Crystal	Symmetry	System	Functional	Remark	Result	measured
LaZnC	C2/m	-	DFT-PBEsol	-	modulus of rigidity (G) 17 GPa; E 47 GPa	-
Ca8La8Mn7Fe8RhO48	P1	-	r2SCAN+U	-	total magnetic moment per atom 0.78 μB/atom	-
TbRhAs	Pnma	-	DFT-r2SCAN	4f levels left out	calculated band gap E_g 0.00 eV	-
NdHf4N6	Cmcm	-	DFT-r2SCAN	-	heat of formation -1.92 eV/atom	-
Cu8FeGa7O16	P1	-	DFT-r2SCAN	-	B_0 107 GPa	-
Ti7Rh	Immm	-	DFT-r2SCAN	-	atomic volume 16.5 Å^3/atom	-
V4As3	C2/m	-	DFT-PBEsol	-	density 7.10 g/cm^3; decomposition energy (negative if stable) 52 meV atom⁻¹; DOS at the Fermi level 0.80 per eV per atom	-
Mg6Cu16Si7-type Ta6Ni16Ge7	-	-	DFT-r2SCAN	-	atomic volume 12.5 Å^3/atom	-
Bi4TeS2	R-3m	-	rev-vdW-DF2	-	total magnetic moment per atom 0.00 μB/atom	-
ScAsS	Pnma	-	r2SCAN+rVV10	-	modulus of rigidity (G) 64 GPa; E 158 GPa	-
ZrVW	Imma	(1 2 1) face	DFT-r2SCAN	-	γ_surf 2.51 J/m2	-
double perovskite Ba2ScTaO6	Fm-3m	-	DFT-HSE06	-	calculated band gap E_g 4.68 eV	band gap = 4.66 eV (powder, diffuse reflectance)
cesium hexafluoromanganate(IV)	Fm-3m	neutral vacancy on the Mn sublattice (V_Mn)	r2SCAN+U	-	total magnetic moment difference (cell with one vacancy minus perfect cell) 1 μ_B	-
Sc2Pt	Pnma	(210) surface	DFT-r2SCAN	-	vacuum work function 3.73 eV	-
Ho2Mn2O7	Fd-3m	(2 1 1) face	DFT-r2SCAN	-	adsorption energy E_ads of NH3 on a surface metal or metalloid cation -1.71 eV	-
MgTiN2	Cm	-	DFT-r2SCAN	-	total magnetic moment per atom 0.00 μB/atom	-
Cu2InGaS4	I-4	-	the study of doping limits (r2SCAN, against HSE06's band edges)	-	p-type pinning energy relative to the VBM -0.18 eV; CBM energy minus n-type Fermi-level pinning energy 0.20 eV	-
Mn2Fe(PO4)3	Pm	-	r2SCAN+U	-	density 3.64 g/cm^3; decomposition energy (negative if stable) 13 meV atom⁻¹	-
Ca4CeN4	C2/m	(0 0 1) face	DFT-r2SCAN	-	ionization potential (IP) 2.14 eV	-
Co	Fm-3m	no spin	r2SCAN+rVV10	-	atomic volume 9.8 Å^3/atom	Co (Fm-3m): volume = 11.13 Å³/atom (291 K, diffraction)
Ga2AlTe3	C2/m	-	DFT-HSE06	-	calculated smallest direct band-gap energy E_g,dir 1.96 eV	-
ordered Mg0.5Cd0.5Te	P-4m2	-	r2SCAN+rVV10	-	total magnetic moment per atom 0.00 μB/atom	-
Ba4PtO6	R-3c	-	DFT-r2SCAN	-	high-frequency dielectric constant ε_∞ (r2SCAN) 4.55	-
PKU-5 (Al4B6O15)	-	-	r2SCAN+rVV10	-	density 2.83 g/cm^3; decomposition energy (negative if stable) 13 meV atom⁻¹; cohesion energy 6.74 eV/atom	-